Computed values

HSE06@PBE gives a (112̄0)-oriented surface of ordered KBeAs₀.₅P₀.₅ in P6̄m2 (3.8 Å thin film) an E_vac − E_VBM of 3.86 eV.
GGA-PBE gives thortveitite (Sc2Si2O7) in C2/m an a of 6.555 Å, a b-axis length of 8.589 Å and a c-axis length of 4.748 Å. Experiment gives it a = 6.505, b = 8.501, c = 4.68 Å (295 K, powder X-ray diffraction, on the paper's own axes).
GGA-PBE predicts that a Liᵢ[0] center in ordered Si₀.₅Sn₀.₂₅Ge₀.₂₅ in P4̄m2 (32 atoms/cell) has a displacement d_max of the most displaced host atom of 0.046 Å.
DFT-LDA gives a (112̄0)-oriented surface of titanium molybdenum nitride (TiMoN₂) in P6̄m2 (7.1 Å thin film) a DOS within ~0.2 eV of EF of 0.779 states/eV per atom.
PBE+D3 predicts that a (112̄0)-oriented surface of ordered MgS₀.₈Se₀.₂ in R3m (6.0 Å thin film) has an EA of 2.82 eV.
SevenNet-0 (machine-learned potential) predicts that zinc-blende aluminum phosphide in F4̄3m has a K0 of 86 GPa. In experiments on AlP (F-43m), the bulk modulus is 95 GPa.
GGA-PBEsol predicts that a (1 1 0)-oriented surface of ordered Mg₀.₅Cd₀.₅S in P4/mmm (8.0 Å thin film) has an E_vac − E_VBM of 4.76 eV.
GGA-PBEsol gives Cu2Sb-type MnAlGe in P4/nmm a net magnetic moment μ of 0.58 μB per atom. Experiment gives MnAlGe (P4/nmm) a saturation moment per atom of 0.567 μB (Cu2Sb type).
revPBE predicts that an In(Sn) center (site 2 of 3) in ordered GeSn₁.₅Si₀.₅N₄ in Pm (substitution level 1/6) (remark: doubtful) has a total spin moment ms of the cell of 0.953 μB.
GGA-PBEsol gives the (010) surface of CoFe in Cmmm (4.0 Å film) a surface energy per unit area of 2.56 J/m2.
GGA-PBEsol predicts that B substituting for C (site 5 of 8) in 24R-SiC in R3m (4.17% B) has an a of 3.085 Å, a c-axis length of 60.76 Å, an average distance from the impurity site to the 4 nearest atoms of 1.946 Å and a change in average atomic volume of 0.924 %.
r²SCAN gives ordered PbGe₀.₅Si₀.₅O₄ in C2/m (remark: doubtful) a mass density of 7.958 g cm⁻³ and an a of 9.285 Å.
HSE06@PBE gives zinc lead oxide (ZnPb₃O₄) in P4mm a calculated largest spacing between adjacent energy levels near the Fermi level of 2.347 eV and a calculated ε(lowest unoccupied) − ε(highest occupied) of 2.347 eV.
GGA-PBE gives the (100) surface of LiBe2PbGe in P4/nmm (5.9 Å film) a surface energy per unit area of 0.47 J/m2.
GGA-PBEsol predicts that a (1 0 0)-oriented surface of intermetallic TiNbCu₂ in P2/m (9.6 Å thin film) has a DOS within ~0.2 eV of EF of 1.083 states/eV per atom.
DFT-LDA predicts that a (0 0 1)-oriented surface of NaTl-type NaIn (3.7 Å thin film) (remark: doubtful: it includes the strain energy of another functional's geometry) has a surface energy per unit area of 0.49 J/m2.
GGA-PBE predicts that ruthenium nickel silicide (RuNi₂Si₆) in Immm has an a of 3.846 Å, a b-axis length of 5.578 Å, a c-axis length of 11.69 Å, a mass density of 5.122 g cm⁻³, a nearest-neighbor distance averaged over all atoms of 2.367 Å and a minimum nearest-neighbour distance of 2.354 Å.
optB88-vdW predicts that a (1 1 0)-oriented surface of zinc-blende Sn₀.₅Ge₀.₅ (slab thickness 6.6 Å, H-passivated) has an E_vac − E_VBM of 4.88 eV.
GGA-PBEsol predicts that magnesium cobalt fluoride (MgCoF₄) in Cmmm has a heat of formation of -2.55 eV atom⁻¹.
GGA-PBE gives a (0 0 1)-oriented surface of B20 PtAl (4.9 Å thin film) a work function φ of 4.70 eV.
PET-MAD-S 1.6 (machine-learned potential) predicts that a V(Pd)[0] center (next to 12 Pd) in intermetallic PtPd₄ in R3̄m (in the palladium-rich limit, using a cell of 35 atoms) has a formation energy of 1.52 eV.
DFT-LDA predicts that Ta₄InTe₄Se₄ in F4̄3m (remark: doubtful: it includes the strain energy of another functional's geometry) has a heat of formation of -0.52 eV atom⁻¹.
r2SCAN+rVV10 predicts that As substituting for Te (site 4 of 5) in W2Mo2Te5SSe2 in Cm (1 in 10) has an a of 27.95 Å, a b-axis length of 3.431 Å, a c-axis length of 5.924 Å, an average distance from the impurity site to the 3 nearest atoms of 2.533 Å and a change in average atomic volume of -1.414 %.
GGA-PBE predicts that a V(Ru)[0] center in intermetallic RuRhAgAl in F4̄3m (32 atoms/cell) has a DOS within ~0.4 eV of EF of 1.043 states/eV per atom.